DFT results

Q: What does r²SCAN, Reuss's bound at 300 K give for TmZn$_{3}$ (Pnma)?
A: The Reuss bulk modulus K$_{R}$ at 300 K (r2SCAN) is 81 GPa.

Q: What does r²SCAN, Reuss's bound at 300 K give for BaZr(BO3)2 (R-3)?
A: The Reuss bulk modulus K$_{R}$ at 300 K (r2SCAN) is 82 GPa.

Q: What does r²SCAN, Reuss's bound at 300 K give for sulvanite-type Cu$_{3}$TaS$_{4}$ (P$\bar{4}$3m)?
A: The Reuss bulk modulus K$_{R}$ at 300 K (r2SCAN) is 40.1 GPa.

Q: What does r²SCAN, Reuss's bound at 300 K give for Ga$_{3}$Al$_{2}$SiSb$_{4}$ (C2)?
A: The Reuss bulk modulus K$_{R}$ at 300 K (r2SCAN) is 54.8 GPa.

Q: What does r²SCAN, Reuss's bound at 300 K give for Li4AgF5 (C2/m)?
A: The Reuss bulk modulus K$_{R}$ at 300 K (r2SCAN) is 39.6 GPa.

Task: estimate the r²SCAN, Reuss's bound at 300 K result for TmZn$_{2}$ (Imma).
Answer: Reuss bulk modulus K$_{R}$ at 300 K (r2SCAN) 74.7 GPa

Q: What does r²SCAN, Reuss's bound at 300 K give for LaNi$_{2}$P$_{2}$ (I4/mmm)?
A: The Reuss bulk modulus K$_{R}$ at 300 K (r2SCAN) is 102.3 GPa.

Task: estimate the r²SCAN, Reuss's bound at 300 K result for KLaO$_{2}$ (R$\bar{3}$m).
Answer: Reuss bulk modulus K$_{R}$ at 300 K (r2SCAN) 63 GPa

Task: estimate the r²SCAN, Reuss's bound at 300 K result for wurtzite AlP.
Answer: Reuss bulk modulus K$_{R}$ at 300 K (r2SCAN) 89 GPa
As measured, AlP (F-43m) has a bulk modulus of 95 GPa.

Q: What does r²SCAN, Reuss's bound at 300 K give for anti-K2NiF4-type K$_{4}$OBr$_{2}$?
A: The Reuss bulk modulus K$_{R}$ at 300 K (r2SCAN) is 15 GPa.

Task: estimate the r²SCAN, Reuss's bound at 300 K result for skutterudite LaOs$_{4}$P$_{12}$.
Answer: Reuss bulk modulus K$_{R}$ at 300 K (r2SCAN) 179 GPa
In the lab, it shows a bulk modulus of 190 GPa (powder, high-pressure synchrotron XRD).

Q: What does r²SCAN, Reuss's bound at 300 K give for zinc-blende ZnSe (F$\bar{4}$3m)?
A: The Reuss bulk modulus K$_{R}$ at 300 K (r2SCAN) is 63.3 GPa.
Measurements on it find a bulk modulus of 64.9 GPa (polycrystal, ultrasonic pulse-echo overlap).

Task: estimate the r²SCAN, Reuss's bound at 300 K result for Li$_{2}$BiSe$_{2}$Br (P$\bar{3}$m1).
Answer: Reuss bulk modulus K$_{R}$ at 300 K (r2SCAN) 29.3 GPa

Task: estimate the r²SCAN, Reuss's bound at 300 K result for Na2Pd3In (R-3m).
Answer: Reuss bulk modulus K$_{R}$ at 300 K (r2SCAN) 71.9 GPa

Task: estimate the r²SCAN, Reuss's bound at 300 K result for Li$_{2}$ZrN$_{2}$ (P$\bar{3}$m1).
Answer: Reuss bulk modulus K$_{R}$ at 300 K (r2SCAN) 125.7 GPa

Q: What does r²SCAN, Reuss's bound at 300 K give for NdTbO$_{3}$ (P3m1)?
A: The Reuss bulk modulus K$_{R}$ at 300 K (r2SCAN) is 131.7 GPa.

Task: estimate the r²SCAN, Reuss's bound at 300 K result for BaPb(BO$_{3}$)$_{2}$ (R$\bar{3}$).
Answer: Reuss bulk modulus K$_{R}$ at 300 K (r2SCAN) 89 GPa

Q: What does r²SCAN, Reuss's bound at 300 K give for CaAgAs (Pnma)?
A: The Reuss bulk modulus K$_{R}$ at 300 K (r2SCAN) is 61.2 GPa.

Q: What does r²SCAN, Reuss's bound at 300 K give for RbBa2LuSi2O8 (C2/c)?
A: The Reuss bulk modulus K$_{R}$ at 300 K (r2SCAN) is 84.9 GPa.

Q: What does r²SCAN, Reuss's bound at 300 K give for LuNiCd$_{5}$ (Cmcm)?
A: The Reuss bulk modulus K$_{R}$ at 300 K (r2SCAN) is 66.1 GPa.

Task: estimate the r²SCAN, Reuss's bound at 300 K result for PtAlGe (F$\bar{4}$3m).
Answer: Reuss bulk modulus K$_{R}$ at 300 K (r2SCAN) 131.6 GPa

Task: estimate the r²SCAN, Reuss's bound at 300 K result for zinc-blende ZnS (F$\bar{4}$3m).
Answer: Reuss bulk modulus K$_{R}$ at 300 K (r2SCAN) 76.2 GPa
Measurements on it find a bulk modulus of 77 GPa (zincblende).

Q: What does r²SCAN, Reuss's bound at 300 K give for BaLa$_{2}$ZnO$_{5}$ (I4/mcm)?
A: The Reuss bulk modulus K$_{R}$ at 300 K (r2SCAN) is 111.8 GPa.

Task: estimate the r²SCAN, Reuss's bound at 300 K result for AlB2-type ZrB$_{2}$.
Answer: Reuss bulk modulus K$_{R}$ at 300 K (r2SCAN) 234 GPa
When it is measured, the bulk modulus is 218 GPa.

Task: estimate the r²SCAN, Reuss's bound at 300 K result for MgRuB (Fddd).
Answer: Reuss bulk modulus K$_{R}$ at 300 K (r2SCAN) 162.2 GPa

Q: What does r²SCAN+D4, Reuss's bound at 300 K give for WC-type ZrTe?
A: The Reuss bulk modulus K$_{R}$ at 300 K (r2SCAN) is 96 GPa.

Task: estimate the r²SCAN, Reuss's bound at 300 K result for chalcopyrite AgInS$_{2}$ (I$\bar{4}$2d).
Answer: Reuss bulk modulus K$_{R}$ at 300 K (r2SCAN) 57 GPa
In experiments on it, the bulk modulus is 54.1 GPa (chalcopyrite).

Q: What does r²SCAN, Reuss's bound at 300 K give for Na$_{2}$Pd$_{4}$TlIn (P4/mmm)?
A: The Reuss bulk modulus K$_{R}$ at 300 K (r2SCAN) is 82 GPa.

Q: What does r²SCAN, Reuss's bound at 300 K give for Sr2BeSi2O7 (P-421m)?
A: The Reuss bulk modulus K$_{R}$ at 300 K (r2SCAN) is 107.7 GPa.

Q: What does r²SCAN, Reuss's bound at 300 K give for BaEu$_{2}$SiO$_{5}$ (I4/mcm)?
A: The Reuss bulk modulus K$_{R}$ at 300 K (r2SCAN) is 89.3 GPa.

Task: estimate the r²SCAN, Reuss's bound at 300 K result for antifluorite Mg$_{2}$C.
Answer: Reuss bulk modulus K$_{R}$ at 300 K (r2SCAN) 93 GPa
As measured, it has a bulk modulus of 87 GPa (cubic).

Task: estimate the r²SCAN, Reuss's bound at 300 K result for MgTcP (P4/nmm).
Answer: Reuss bulk modulus K$_{R}$ at 300 K (r2SCAN) 125.4 GPa